[HSE06] SnMn2MgO6 (space group No. 146): a-axis length = 5.152 Å, length of lattice vector c = 14.07 Å
[r2SCAN] ordered Sc5Sb1.5As1.5 (space group No. 189), gallium dopant on an arsenic site, site fraction 1/6: a-axis length = 8.192 Å, length of lattice vector c = 5.856 Å, ⟨d⟩ from the doped site to its 11 NNs = 3.030 Å, volume change per atom = 0.599 %
[HSE06] cobalt metagermanate (space group No. 15): a-axis length = 9.666 Å, lattice constant b = 9.074 Å, length of lattice vector c = 5.185 Å [observed: a = 9.662, b = 8.993, c = 5.17 Å (monoclinic pyroxene, 300 K, powder XRD, on the paper's own axes)]
[r2SCAN] K4Ta3BiO12 (space group Im-3m): a-axis length = 8.069 Å, ρ_calc = 6.954 g/cm³, average distance from each atom to its closest neighbor = 2.162 Å, average nearest-neighbor distance around K (CN = 12) = 2.853 Å
[r2SCAN] PtRhSr2N (space group No. 123), carbon dopant on a nitrogen site, site fraction 1/6: a-axis length = 5.346 Å, length of lattice vector c = 3.751 Å, ⟨d⟩ from the doped site to its 2 NNs = 1.840 Å, volume change per atom = 0.607 %
[r2SCAN+rVV10] 2H-tungsten diselenide, platinum dopant on a tungsten site, 12.5% Pt doping: a-axis length = 3.360 Å, length of lattice vector c = 13.17 Å, ⟨d⟩ from the doped site to its 6 NNs = 2.557 Å, volume change per atom = 2.077 %
[PBEsol] PbFe2HfO6 (space group Amm2) (remark: not the ground state): a-axis length = 6.828 Å, lattice constant b = 5.850 Å, length of lattice vector c = 8.888 Å
[r2SCAN] γ-VH2 (space group Fm-3m), W substituting for V, 1 in 16: a-axis length = 4.202 Å, ⟨d⟩ from the doped site to its 8 NNs = 1.864 Å, volume change per atom = 1.074 %
[r2SCAN] cubic cesium cadmium chloride: a-axis length = 5.260 Å, ρ_calc = 4.013 g/cm³, average distance from each atom to its closest neighbor = 2.848 Å, average nearest-neighbor distance around Cl (CN = 2) = 2.630 Å [observed: a = 5.2 Å (diffraction); CsCdCl3 (P63/mmc): density = 3.96 g/cm³ (single crystal, measured density)]
[r2SCAN] NiVZr (space group No. 38): a-axis length = 8.341 Å, lattice constant b = 5.050 Å, length of lattice vector c = 8.627 Å
[r2SCAN] LaPtAs (space group P63/mmc), Al substituting for As, 1 in 12: a-axis length = 4.388 Å, length of lattice vector c = 16.25 Å, ⟨d⟩ from the doped site to its 3 NNs = 2.433 Å, volume change per atom = 0.254 %
[r2SCAN] Al3MoSc4 (space group No. 139): a-axis length = 4.768 Å, length of lattice vector c = 13.43 Å
[PBEsol] CrMnAs (space group P4/nmm), Fe substituting for Mn, 1 in 8: a-axis length = 3.587 Å, length of lattice vector c = 6.054 Å, ⟨d⟩ from the doped site to its 9 NNs = 2.556 Å, volume change per atom = -0.203 %
[PBEsol] RbSmC2O6 (space group C2/c): a-axis length = 8.687 Å, lattice constant b = 9.701 Å, length of lattice vector c = 7.124 Å, ρ_calc = 4.202 g/cm³, average distance from each atom to its closest neighbor = 1.550 Å, angle β between the conventional lattice vectors a and c = 110.4 deg
[r2SCAN] Au4Cr (space group No. 87): a-axis length = 6.497 Å, length of lattice vector c = 4.067 Å, ρ_calc = 16.25 g/cm³, average distance from each atom to its closest neighbor = 2.867 Å, average nearest-neighbor distance around Cr (CN = 12) = 2.888 Å
[r2SCAN] Al4NiPtRu2 (space group No. 25): a-axis length = 3.089 Å, lattice constant b = 4.111 Å, length of lattice vector c = 8.276 Å, ρ_calc = 8.909 g/cm³, average distance from each atom to its closest neighbor = 2.533 Å, average nearest-neighbor distance around Pt (CN = 14) = 2.753 Å
[r2SCAN] CZTS (space group No. 121), carbon dopant on a zinc site, site fraction 1/4: a-axis length = 5.465 Å, length of lattice vector c = 10.30 Å, ⟨d⟩ from the doped site to its 4 NNs = 1.863 Å, volume change per atom = -2.969 %
[r2SCAN] BaZnPb (space group P63/mmc): a-axis length = 4.820 Å, length of lattice vector c = 9.866 Å [observed: a = 4.801, c = 9.722 Å (diffraction)]
[r2SCAN] Cu3TiHf (space group No. 129): a-axis length = 3.194 Å, length of lattice vector c = 14.27 Å
[r2SCAN+rVV10] Tl2Po (space group P3): a-axis length = 8.485 Å, length of lattice vector c = 5.090 Å
[r2SCAN] GaZr2C (space group No. 160), germanium dopant on a gallium site, site fraction 1/7: a-axis length = 3.320 Å, length of lattice vector c = 21.32 Å, ⟨d⟩ from the doped site to its 13 NNs = 3.232 Å, volume change per atom = -0.484 %
[r2SCAN] ordered Hg0.25Zn0.75Se (space group No. 8): a-axis length = 13.59 Å, lattice constant b = 4.079 Å, length of lattice vector c = 14.23 Å, angle β between the conventional lattice vectors a and c = 99.77 deg
[r2SCAN] TlNi2Se2 (space group No. 139): a-axis length = 3.877 Å, length of lattice vector c = 13.37 Å [observed: a = 3.87, c = 13.43 Å (ThCr2Si2-type tetragonal, 300 K, powder XRD)]
[r2SCAN] Pb3SSeTe (space group No. 12): a-axis length = 14.59 Å, lattice constant b = 4.413 Å, length of lattice vector c = 12.47 Å
[r2SCAN] epsilon-tantalum nitride (space group No. 189), lithium dopant on a tantalum site (6-fold site), site fraction 1/18: a-axis length = 5.197 Å, length of lattice vector c = 2.900 Å, ⟨d⟩ from the doped site to its 6 NNs = 2.197 Å, volume change per atom = -0.460 %
[r2SCAN+D3(BJ)] PtTiS3Se (space group No. 8): a-axis length = 12.62 Å, lattice constant b = 3.496 Å, length of lattice vector c = 5.859 Å, ρ_calc = 5.887 g/cm³, average distance from each atom to its closest neighbor = 2.375 Å, average nearest-neighbor distance around Se (CN = 3) = 2.538 Å
[r2SCAN] PbPdYb (space group No. 189), gold dopant on a palladium site (next to 3 Pb and 6 Yb), 16.7% Au doping (remark: doubtful): a-axis length = 7.904 Å, length of lattice vector c = 3.819 Å, volume change per atom = 1.238 %
[r2SCAN] ordered Cd0.25Hg0.75Te (space group No. 160), lithium dopant on a mercury site (site 2 of 3), site fraction 1/12: a-axis length = 4.616 Å, length of lattice vector c = 45.46 Å, ⟨d⟩ from the doped site to its 4 NNs = 2.732 Å, volume change per atom = -1.413 %
[r2SCAN] Ga4N2AsSb (space group No. 115), phosphorus dopant on an antimony site, site fraction 1/4: a-axis length = 3.620 Å, length of lattice vector c = 10.47 Å, ⟨d⟩ from the doped site to its 4 NNs = 2.343 Å, volume change per atom = -2.713 %
[r2SCAN] silver(II,III) oxide (space group No. 14): a-axis length = 3.601 Å, lattice constant b = 9.237 Å, length of lattice vector c = 5.678 Å, ρ_calc = 7.040 g/cm³, average distance from each atom to its closest neighbor = 2.036 Å, angle β between the conventional lattice vectors a and c = 104.5 deg [observed: a = 3.579, b = 9.208, c = 5.677 Å (X-ray diffraction, on the paper's own axes)]
[r2SCAN] ordered Hf0.5Ti0.5Zr2N (space group No. 12): a-axis length = 5.388 Å, lattice constant b = 9.915 Å, length of lattice vector c = 3.338 Å, ρ_calc = 7.343 g/cm³, average distance from each atom to its closest neighbor = 2.175 Å, average nearest-neighbor distance around Hf (CN = 2) = 2.176 Å
[r2SCAN] ScTiNi (space group P-62m): a-axis length = 6.308 Å, length of lattice vector c = 4.376 Å